## BaZnIn (010) in C2/m, no. 12, 10.0 Å thin film
PBEsol results
mean nearest-neighbor separation: 2.915 Å
distance between the top and bottom atomic planes of the slab: 7.880 Å
smallest interatomic separation: 2.501 Å

## Ti₃Ir₂Zn₃ (101̄0) in P6̄2m, no. 189, 6.0 Å thin film
PBEsol results
average DOS within approximately ±0.2 eV of the Fermi level: 0.843 states/eV per atom

## Zr₂Sc₁₆As₆P₉S₃ in P1, no. 1, two solute atoms far from each other
r2SCAN results
remark: doubtful: the reference from which the result counts may be unsound
energy of the pair relative to the two isolated defects: -0.104 eV

## KRuS₃ in R3̄m, no. 166
PBEsol+DMFT results
calculated electronic band gap: 0.00 eV

## Cs2AgAuCl5F in Fmm2
OFR2 results
CBM effective mass: 1.04 mₑ

## ScCu₅Sn₂ in P4/mmm, no. 123, hafnium-on-scandium substitution (Hf_Sc), sublattice concentration 1/4
r2SCAN results
energy of substitution: 0.59 eV

## BaPdO3 in P63mc
SevenNet-0 (machine-learned potential) results
formation energy per atom: -1.43 eV/atom

## Al4B3P3As4 in R3m, neutral P vacancy (site 1 of 3), 56-atom cell
HSE06 results
calculated E_gap (HOMO-LUMO): 0.000 eV

## Ti2SnPtSe8 in C2/m
rVV10 results
average DOS within approximately ±0.4 eV of the Fermi level: 0.328 states/eV per atom

## RbCrC₂O₆ in R3̄, no. 148
evGW@r²SCAN results
calculated widest gap in the density of states around EF: 6.772 eV
calculated E_gap (HOMO-LUMO): 6.772 eV

## ordered Sn₀.₄₃₇₅Ge₀.₁₂₅Si₀.₄₃₇₅ in P2, no. 3, bismuth-on-tin substitution (Bi_Sn) (site 4 of 5), sublattice concentration 1/14
PBEsol results
average DOS within approximately ±0.4 eV of the Fermi level: 0.185 states/eV per atom

## EuPtGe in P2₁3, no. 198
r2SCAN results
average DOS within approximately ±0.4 eV of the Fermi level: 2.298 states/eV per atom
spin polarisation in the vicinity of the Fermi level: 90.00 %
max. atomic spin moment ms: 6.868 μB

## PdGeS₃ in Cmc2₁, no. 36, 2D sheet, 1 layer thick
HSE12 results
calculated direct gap Eg,dir: 2.685 eV

## HfTa₅W₆ (001) in Immm, no. 71, 6.8 Å thin film
GAM results
WF: 4.72 eV

## Co₈Pd in I4/mmm, no. 139
r2SCAN results
average DOS within approximately ±0.4 eV of the Fermi level: 0.787 states/eV per atom
spin polarisation in the vicinity of the Fermi level: -69.73 %
max. atomic spin moment ms: 1.905 μB

## ordered In₀.₇₅Ga₀.₂₅Se in Pm, no. 6, 2D sheet, 1 layer thick
PBEsol+D3 results
calculated direct gap Eg,dir: 1.622 eV

## MgV₂ZrO₆ in R3, no. 146
r2SCAN results
max. atomic spin moment ms: 1.656 μB

## D019 WIr₃, zinc-on-iridium substitution (Zn_Ir), sublattice concentration 1/18
LDA results
remark: doubtful: it includes the strain energy of another functional's geometry
energy of substitution: 0.96 eV

## ordered FeSi₁.₅Ge₂.₅As₁.₅P₂.₅ in P1, no. 1
PET-OMat-S (machine-learned potential) results
compression modulus: 89 GPa

## NbPt₂ (110) in I4/mmm, no. 139, 11.9 Å thin film
TASK results
WF: 4.44 eV

## Co₂PdAl₃ (110) in P4/mmm, no. 123, 7.9 Å thin film
PBEsol results
WF: 4.91 eV

## YHfSb (100) in P4/nmm, no. 129, 8.5 Å thin film
r2SCAN results
WF: 3.70 eV

## TiSi₆C₇ in Imm2, no. 44, germanium-on-carbon substitution (Ge_C) (site 4 of 4), dopant: Ge, 7.14%
HSE06 results
calculated widest gap in the density of states around EF: 0.574 eV
calculated E_gap (HOMO-LUMO): 0.574 eV

## WP2 in Cmc21, Al substituting for W, 1 in 12
PET-OMat-S (machine-learned potential) results
energy of substitution: 1.63 eV

## Na2PdH6 in Fm-3m
PBEsol results
min. optical phonon freq. at Γ (imag. as negative): 141.3 cm⁻¹

## KTaN₂ (110) in I4̄2d, no. 122, 6.1 Å thin film
SCAN+rVV10 results
conduction band minimum below the vacuum level: 2.61 eV

## ZrMoS₂Te₂ in P3m1, no. 156, neutral zirconium-site vacancy (V_Zr), 24-atom cell, chemical potentials of the pure elements
r²SCAN-L results
remark: doubtful: it includes the strain energy of another functional's geometry
ΔEf: 3.73 eV

## MgCuAs (112̄0) in P3m1, no. 156, 4.1 Å thin film
r²SCAN+D3(BJ)-ATM results
conduction band minimum below the vacuum level: 3.84 eV

## La₄Bi₂AsN₂ (010) in C2/m, no. 12, 8.3 Å thin film
PBEsol results
remark: doubtful
average DOS within approximately ±0.2 eV of the Fermi level: 0.239 states/eV per atom

## TaVGe in Imma, no. 74
r2SCAN results
Debye temperature ΘD from the average sound velocity: 394.1 K

## Pb8Se3Te5 in P2/m, Bi substituting for Te (site 1 of 3), 1 in 10
SCAN+rVV10 results
calculated widest gap in the density of states around EF: 0.392 eV
calculated E_gap (HOMO-LUMO): 0.000 eV

## stannite Cu2HgSnSe4 in I-42m
r2SCAN results
cell volume per atom: 24.7 Å^3/atom
measured: volume 24.25 Å³/atom (diffraction)